WC gives Al3BP4 [Amm2] a volume per atom of 18.4 Å3/atom.
PET-OMat-S (machine-learned potential) gives Cd2S2TeZn [P3m1] (-0.75% uniaxial deformation along [1-100]) a volume per atom of 27.2 Å3/atom.
r2SCAN predicts that NaMoW2Se3 [P21/m] has a volume per atom of 21.6 Å3/atom.
LDA gives ScSi2 [Fm-3m] a volume per atom of 18.9 Å3/atom. As measured, ScSi2 (P6/mmm) has a volume of 14.97 Å³/atom (diffraction).